Crystal, Symmetry, System, Method, Remark, Result, experiment
monoclinic InAlSc6N8, Cm, -, DFT (PBEsol), -, average nearest-neighbor distance around In (CN = 6) 2.311 Å; average nearest-neighbor distance around Al (CN = 6) 2.139 Å, -
monoclinic RhTiCl6, C2, -, DFT-LDA, -, magnetic moment 0.1 Bohr magnetons per atom, -
Pt4Se5S3, -, sheet, DFT (PBE), -, formation enthalpy -0.4 eV per atom, -
InTl5I6, -, 2D form, DFT (PBEsol), doubtful: it includes the strain energy of another functional's geometry, enthalpy of mixing from the two-dimensional end members InI and TlI of the same structure type 0.461 meV/atom, -
Hf3ZrS8, P-3m1, "sheet, 2 layers", PBE+D3(BJ), -, ⟨dNN⟩ 2.540 Å; thickness between the outermost atoms 8.684 Å; mean interlayer spacing ⟨d⟩ 5.774 Å, -
trigonal Ga2InScO6(10-10) surface, P-3m1, 11.5 Å thick layer, DFT (PBEsol), -, ionization energy 6.4 eV, -
TiGeSi, C2/c, "(001) surface, 6.5 Å film", DFT-LDA, -, specific surface energy 2.1 J m-2, -
monoclinic In3ScSi4O14, C2, -, DFT (PBE), -, electron band mass 0.42 m0, -
monoclinic Sn2Ge3SeTe4, Cm, -, DFT (r2SCAN), doubtful: the gap is so narrow that the bands may be inverted, hole effective mass (harmonic mean over directions) 0.119 m0, -
monoclinic Ge2STe(010) surface, Cm, 10.0 Å thick layer, DFT-LDA, -, EA 4.2 eV, -
hexagonal MoWSe4, P-6m2, "tantalum substitutional on tungsten (Ta_W), site fraction 1/4", DFT-LDA, doubtful: it includes the strain energy of another functional's geometry, energy of substitution -0.6 eV, -
monoclinic PdPtTe4, P21/c, "neutral tellurium-site vacancy (V_Te) (next to 1 Pd, 2 Pt and 1 Te), supercell size: 24 atoms, reference: pure elements", r²SCAN+rVV10, doubtful, defect formation enthalpy ΔHf 1.6 eV, -
tetragonal PtRh(110) surface, P4/mmm, 9.6 Å thick layer, revPBE, doubtful: it includes the strain energy of another functional's geometry, specific surface energy 1.9 J m-2, -
monoclinic Al4Ni3(001) surface, C2/m, 4.5 Å thick layer, DFT (PBEsol), -, specific surface energy 1.7 J m-2, -
wurtzite cadmium(II) telluride, -, -, optB88-vdW, -, volume 37 Å³ per atom, CdTe (F-43m): volume = 34.01 Å³/atom (diffraction)
CSi7, R3m, "(11-20) surface, 3.7 Å film", DFT (PBEsol), -, specific surface energy 0.9 J m-2, -
Ruddlesden-Popper barium orthoplumbate(001) surface, I4/mmm, 13.3 Å thick layer, DFT (PBEsol), -, ionization energy 4.1 eV, -
cubic ZnLi(110) surface, Pm-3m, 8.6 Å thick layer, DFT (PBEsol), -, specific surface energy 0.6 J m-2, -
TiPt2S2Se4, -, sheet, GFN1-xTB (tight binding), -, hole effective mass (harmonic mean over directions) 0.778 m0, -
orthorhombic CsNC, Amm2, "neutral carbon-on-nitrogen antisite (C_N), supercell size: 36 atoms, reference: pure elements", DFT (PBEsol), -, defect formation enthalpy ΔHf 4.8 eV, -
PbF2, -, "(001) film, about 8 Å thick, with Sr for the outermost Pb", hybrid DFT (HSE06), -, EA 1.4 eV, -
monoclinic AlGaInN3(010) surface, Cm, 4.9 Å thick layer, DFT (PBEsol), -, ionization energy 5.1 eV, -
trigonal SnSi5C6, P3m1, "neutral silicon-site vacancy (V_Si) (site 5 of 5), supercell size: 36 atoms, reference: pure elements", DFT (PBE), -, defect formation enthalpy ΔHf 7.3 eV, -
trigonal Ga3ScO6, P-3m1, "neutral oxygen-site vacancy (V_O) (next to 1 Ga and 3 Sc), supercell size: 30 atoms, reference: pure elements", DFT (PBE), -, defect formation enthalpy ΔHf 4.9 eV, -